ordered Sc$_{0.5}$Al$_{0.5}$N in P4/mmm; r²SCAN (remark: doubtful); lowest Γ-point phonon frequency excluding acoustic modes (imaginary reported as negative): 171.2 1/cm
LiPtAl2 in Fm-3m; DFT-LDA; lowest Γ-point phonon frequency excluding acoustic modes (imaginary reported as negative): 198.3 1/cm
tiemannite (mercury selenide), -2.4% biaxial strain in the (111) plane; PBEsol+D3(BJ)-ATM; lowest Γ-point phonon frequency excluding acoustic modes (imaginary reported as negative): 136.7 1/cm
Nb$_{4}$TaTiN$_{6}$ in P3m1; PET-OMat-S (machine-learned potential); lowest Γ-point phonon frequency excluding acoustic modes (imaginary reported as negative): 71.57 1/cm
Ga7BP8 in Pm, on the lattice of Ga7BAs8; GFN1-xTB (tight binding); lowest Γ-point phonon frequency excluding acoustic modes (imaginary reported as negative): 75.51 1/cm
CoPd3Si8 in R-3m; PET-OMat-S (machine-learned potential) (remark: doubtful: it relaxed to a cell whose proportions differ from the given one's by over 8%); lowest Γ-point phonon frequency excluding acoustic modes (imaginary reported as negative): 41.64 1/cm
cubic SZO; GGA-PBE; lowest Γ-point phonon frequency excluding acoustic modes (imaginary reported as negative): -68.86 1/cm; average electronic part of the relative permittivity: 4.587; zero-frequency electronic refractive index (directional average): 2.142; refractive index difference n$_{e}$ − n$_{o}$: 0.000
ordered AlAs$_{0.5}$Sb$_{0.5}$ in P3m1, -3% biaxial strain in the (0001) plane, other dimensions held; PET-OMat-S (machine-learned potential); lowest Γ-point phonon frequency excluding acoustic modes (imaginary reported as negative): 50.43 1/cm
lithium bismuthate in R$\bar{3}$c; SevenNet-0 (machine-learned potential); lowest Γ-point phonon frequency excluding acoustic modes (imaginary reported as negative): -166.2 1/cm
WCrN$_{2}$ in P$\bar{3}$m1; PET-OMat-S (machine-learned potential); lowest Γ-point phonon frequency excluding acoustic modes (imaginary reported as negative): -127.6 1/cm
SbGaAl$_{6}$N$_{8}$ in Pm; PET-OMAD-S (machine-learned potential); lowest Γ-point phonon frequency excluding acoustic modes (imaginary reported as negative): 58.85 1/cm
BiCuCl$_{4}$ in C2/m; DFT-LDA; lowest Γ-point phonon frequency excluding acoustic modes (imaginary reported as negative): -75.17 1/cm
SiGe7 in Amm2, +1% uniaxial strain along [010]; PET-MAD-S 1.6 (machine-learned potential); lowest Γ-point phonon frequency excluding acoustic modes (imaginary reported as negative): 60.62 1/cm
CuMg in Pm-3m, +0.75% shear strain between [001] and [110]; EAM (force field); lowest Γ-point phonon frequency excluding acoustic modes (imaginary reported as negative): 256.1 1/cm
Co$_{2}$W$_{2}$Ta in I4/mmm; EAM (force field); lowest Γ-point phonon frequency excluding acoustic modes (imaginary reported as negative): 103.0 1/cm
Ir$_{6}$ZrMgSi$_{4}$ in P6/mmm; PET-OMat-S (machine-learned potential); lowest Γ-point phonon frequency excluding acoustic modes (imaginary reported as negative): -117.2 1/cm
Ti2CSi in R-3m; GGA-PBEsol; lowest Γ-point phonon frequency excluding acoustic modes (imaginary reported as negative): 201.0 1/cm
TiHfSi in P63/mmc, +2.4% biaxial strain in the (0001) plane; GGA-PBEsol; lowest Γ-point phonon frequency excluding acoustic modes (imaginary reported as negative): 104.0 1/cm
ordered In$_{1.5}$Al$_{0.5}$BP$_{3}$ in Cm; PET-MAD-S 1.6 (machine-learned potential); lowest Γ-point phonon frequency excluding acoustic modes (imaginary reported as negative): 90.08 1/cm
AlYBi$_{2}$O$_{6}$ in P4/mmm; CHGNet 0.3.0 (machine-learned potential); lowest Γ-point phonon frequency excluding acoustic modes (imaginary reported as negative): -315.8 1/cm
ordered Zn$_{0.5}$Hg$_{0.5}$S$_{0.5}$Te$_{0.25}$Se$_{0.25}$ in Pm; PET-OMat-S (machine-learned potential); lowest Γ-point phonon frequency excluding acoustic modes (imaginary reported as negative): 23.65 1/cm
ordered Ga$_{0.5}$Al$_{0.5}$N in P3m1, +0.5% biaxial strain in the (0001) plane; GGA-PBEsol; lowest Γ-point phonon frequency excluding acoustic modes (imaginary reported as negative): 182.8 1/cm; average electronic part of the relative permittivity: 5.149; zero-frequency electronic refractive index (directional average): 2.269; refractive index difference n$_{e}$ − n$_{o}$: 0.033; vs lab value: Ga0.5Al0.5N (alloy, P63mc): electronic permittivity = 4.4 (film, in the basal plane, infrared ellipsometry)
GaZnS$_{2}$Cl in P2/m; GGA-PBE; lowest Γ-point phonon frequency excluding acoustic modes (imaginary reported as negative): -118.8 1/cm
ordered Mg$_{0.5}$Cd$_{0.5}$S$_{0.75}$Se$_{0.25}$ in Cmmm; PBEsol+D3(BJ); lowest Γ-point phonon frequency excluding acoustic modes (imaginary reported as negative): 23.82 1/cm
NbWO5 in I4mm; PET-OMat-S (machine-learned potential); lowest Γ-point phonon frequency excluding acoustic modes (imaginary reported as negative): -300.3 1/cm
HgSiN$_{2}$ in P3m1; MACE-MPA-0 (machine-learned potential); lowest Γ-point phonon frequency excluding acoustic modes (imaginary reported as negative): 57.58 1/cm
Ni3Au2Cd3 in Pmmm, +1.6% biaxial strain in the (001) plane, other dimensions held; GGA-PBE; lowest Γ-point phonon frequency excluding acoustic modes (imaginary reported as negative): 50.78 1/cm
ordered Cd$_{0.5}$Zn$_{0.5}$Te in R3m, at 1 GPa; GGA-PBE; lowest Γ-point phonon frequency excluding acoustic modes (imaginary reported as negative): 31.88 1/cm
Al$_{2}$Ga$_{3}$InN$_{6}$ in P$\bar{4}$m2; GGA-PBE; lowest Γ-point phonon frequency excluding acoustic modes (imaginary reported as negative): 91.96 1/cm; average electronic part of the relative permittivity: 6.022
cubic lanthana; r²SCAN+D3(BJ); lowest Γ-point phonon frequency excluding acoustic modes (imaginary reported as negative): 74.68 1/cm
zinc-blende gallium arsenide, +3% biaxial strain in the (001) plane; GFN1-xTB (tight binding); lowest Γ-point phonon frequency excluding acoustic modes (imaginary reported as negative): 200.1 1/cm
TaNbP2 in Imm2; MACE-MPA-0+D3(BJ) (machine-learned potential); lowest Γ-point phonon frequency excluding acoustic modes (imaginary reported as negative): 131.5 1/cm